First-principles data

[PBEsol] BeCdSn2As4 [I-42m]: stiffness matrix element C44 = 41.62 GPa, Poisson's ratio (Voigt–Reuss–Hill average) = 0.277, polycrystalline longitudinal sound velocity = 4.328 km/s, polycrystalline transverse sound velocity = 2.403 km/s, θ_D from the mean sound velocity = 273.8 K
[r2SCAN] BaSrZnAs2 [Cmc21]: lowest optical phonon frequency at Γ (imaginary shown as negative) = 60.17 cm-1, mean κ_lat (T = 300 K) = 1.355 W m⁻¹ K⁻¹, isotropic average of the lattice thermal conductivity tensor at 300 K in the absence of isotopic disorder = 1.358 W m⁻¹ K⁻¹
[MACE-MPA-0 (machine-learned potential)] MnSi4 [Im-3m], on the lattice of MnGe4: lowest optical phonon frequency at Γ (imaginary shown as negative) = -202.9 cm-1
[mBEEF] HfTiNbZn [P4mm]: density of states within about 0.2 eV of the Fermi energy = 1.110 states/eV per atom, average v_F = 3.301 10⁵ m/s
[r2SCAN] B3As2Sb [P3m1], -0.75% biaxial strain parallel to (10-10): lowest optical phonon frequency at Γ (imaginary shown as negative) = 102.5 cm-1, mean κ_lat (T = 300 K) = 344.0 W m⁻¹ K⁻¹, κ_L (⊥ c, 300 K) = 417.7 W m⁻¹ K⁻¹, κ_L,c(300 K) = 196.6 W m⁻¹ K⁻¹, isotropic average of the lattice thermal conductivity tensor at 300 K in the absence of isotopic disorder = 418.5 W m⁻¹ K⁻¹
[PBEsol] Ba2MgB2S6 [C2/m]: V/N = 21.8 A^3/atom
[MACE-MPA-0 (machine-learned potential)] BaNi2Si2 [C2/m]: arithmetic mean of the Voigt and Reuss shear moduli = 39.75 GPa, Young's modulus (Voigt–Reuss–Hill average) = 100.6 GPa, Poisson's ratio (Voigt–Reuss–Hill average) = 0.266, polycrystalline longitudinal sound velocity = 4.934 km/s, polycrystalline transverse sound velocity = 2.787 km/s, θ_D from the mean sound velocity = 339.0 K
[r2SCAN] Ag2CdSiS4 [Pmn21]: a-axis lattice constant = 7.648 Å, b = 7.045 Å, lattice parameter c = 6.606 Å, density ρ = 4.520 g cm⁻³, mean nearest-neighbour distance = 2.281 Å, shortest Si–X distance (X in the first shell) = 2.128 Å [expt.: a = 7.957 Å (single crystal, 294 K, single-crystal X-ray diffraction, on the paper's own axes)]
[r2SCAN] MgPt5 [Cmmm], under uniaxial strain of +1.5% in the [100] direction, other dimensions fixed: lowest optical phonon frequency at Γ (imaginary shown as negative) = 85.00 cm-1
[r2SCAN] HfTiPd [P4/nmm], in the HfTiCu lattice: lowest optical phonon frequency at Γ (imaginary shown as negative) = 78.79 cm-1
[PBEsol] Al4InP3Se3 [Pmm2], in the Al4GaP3Se3 lattice (remark: doubtful): ε_s = 10.3
[SevenNet-0 (machine-learned potential)] Ir2RhPt [I-4m2]: V/N = 14.7 A^3/atom
[r²SCAN+D3(BJ)] RbCa2Cl5 [Immm], 6 GPa: ε_s = 5.9
[LDA] CsSrH2F [P4/mmm], in the CsCaH2F lattice: calculated band-gap energy = 2.05 eV
[PET-OMAD-S (machine-learned potential)] MoSi2-type Ti2Pd, under uniaxial strain of -2.25% in the [100] direction, other dimensions fixed: E(ε) − E(0) = 4.971 meV atom⁻¹, stress along the uniaxial loading direction (positive for tension) = -4.697 GPa
[LDA] HfRhP [F-43m] (remark: doubtful): relative permittivity ε_r (electronic contribution, averaged over directions) = 15.72, static refractive index n(0) averaged over directions = 3.965
[r2SCAN] Ca2MgS3 [Cc], in the Ca2MgSe3 lattice: lowest optical phonon frequency at Γ (imaginary shown as negative) = 71.84 cm-1, relative permittivity ε_r (electronic contribution, averaged over directions) = 3.463, static refractive index n(0) averaged over directions = 1.861
[LDA] BaMgS2O8 [R-3]: V/N = 11.8 A^3/atom
[PET-MAD-S 1.6 (machine-learned potential)] KNaSn2Bi2 [P4mm]: formation energy per atom = -0.19 eV atom⁻¹
[r2SCAN] Zr6CN5 [P-31m], in the Nb6CN5 lattice: phonon-limited basal-plane resistivity at 300 K = 18.88 uOhm cm, phonon-limited resistivity along the c axis at 300 K = 11.41 uOhm cm, λ = 0.371, conduction-electron mean free path at 300 K = 10.08 nm
[r2SCAN] BaMoN2 [P4/nmm]: formation energy per atom = -0.64 eV atom⁻¹
[Stillinger-Weber (force field)] CdZn2HgSeTe3 [Cm]: polycrystalline transverse sound velocity = 1.806 km/s, θ_D from the mean sound velocity = 195.1 K
[MS0] Li5PSe [P4/mmm] (remark: doubtful): harmonic average of the effective mass of holes over crystal directions = 0.472 m₀
[PBEsol] ZnInGaSe2STe [P1]: polycrystalline longitudinal sound velocity = 3.526 km/s, polycrystalline transverse sound velocity = 1.990 km/s, θ_D from the mean sound velocity = 222.3 K